Simulation summary

- FeCoPt5 (space group R3m): r2SCAN volume 14.5 Å³/atom
- CrIr3 (space group Pm-3m): AM05 volume 13.4 Å³/atom
- IrBiSe (space group P213), +0.8% uniaxial strain along [111]: SevenNet-l3i5 (machine-learned potential) volume 21.8 Å³/atom
- HfTaGe (space group P4/nmm), at 2.5 GPa: PBEsol volume 17.6 Å³/atom
- RhCo3Ag3Pt (space group P-4m2): MACE-MPA-0 (machine-learned potential) volume 14.7 Å³/atom
- rocksalt LaN (space group Fm-3m), at 3 GPa: revPBE0 volume 18.2 Å³/atom; vs observed: LaN (Fm-3m) at ambient pressure: volume = 18.50 Å³/atom (diffraction)
- orthorhombic La2CuO4, -3% biaxial strain in the (001) plane: PBEsol volume 13.1 Å³/atom; vs observed: unstrained La2CuO4 (Cmce): volume = 13.63 Å³/atom (diffraction)
- ordered In0.4Ga0.6As (space group Imm2), +3% biaxial strain in the (001) plane: GFN1-xTB (tight binding) volume 25.2 Å³/atom
- Nb3Ru6AlNi2 (space group Immm): r2SCAN+rVV10 volume 14.0 Å³/atom
- Mn2RuIn (space group F-43m): PBEsol volume 14.4 Å³/atom
- Lu2Si2Se7 (space group C2/m): PBEsol volume 26.8 Å³/atom
- La3Zn2Sn2 (space group Immm): PBEsol volume 27.4 Å³/atom
- Nb2Ir2In (space group P4/mbm): PBEsol volume 17.2 Å³/atom
- Ag2Cu4Al (space group Imm2): r2SCAN volume 13.6 Å³/atom
- Ti3Nb3Ge2Si (space group P-62m): LDA volume 15.7 Å³/atom
- MnVRh10 (space group Imm2): PBEsol (remark: not the ground state) volume 13.3 Å³/atom
- Pd2Al3 (space group P63/mmc): HSE06 volume 16.9 Å³/atom
- Mo2IrGe2 (space group P4/mbm): PBEsol volume 15.0 Å³/atom
- Tl2CdPbS4 (space group I-42m): SevenNet-0 (machine-learned potential) volume 26.6 Å³/atom
- Ag3AlS4 (space group Fmm2): r2SCAN volume 22.0 Å³/atom
- BeAg2SnTe4 (space group C2): MACE-MPA-0 (machine-learned potential) volume 31.0 Å³/atom
- Au2AlGaSe4 (space group I222): BEEF-vdW (remark: doubtful: it relaxed to a cell whose proportions differ from the given one's by over 8%) volume 28.3 Å³/atom
- LuHfNO2 (space group Imma): MACE-MPA-0 (machine-learned potential) volume 12.8 Å³/atom
- SrCaZrVO6 (space group F-43m): r2SCAN volume 12.5 Å³/atom
- V3Cr5 (space group P4/mmm), -1% biaxial strain in the (110) plane: r2SCAN volume 11.8 Å³/atom
- TiRhCoPb (space group R3m): PBEsol volume 15.3 Å³/atom
- Li2LaRuO6 (space group Fm-3m): BEEF-vdW volume 15.2 Å³/atom
- CBr4N2S3 (space group Pna21): r2SCAN+D4 volume 23.9 Å³/atom
- LuInCl6 (space group C2/m): HSE06+D3 volume 29.0 Å³/atom
- FeCo6Sb (space group P4/mmm): PET-OMat-S (machine-learned potential) volume 11.9 Å³/atom
- cinnabar (HgS) (space group P3221), at 1 GPa: rev-vdW-DF2 volume 23.3 Å³/atom; vs observed: HgS (P3221) at ambient pressure: volume = 23.55 Å³/atom (diffraction)
- C5FeO5 (space group C2/c), at 3 GPa: r2SCAN+D3(BJ) volume 12.8 Å³/atom; vs observed: C5FeO5 (C2/c) at ambient pressure: volume = 16.01 Å³/atom (diffraction)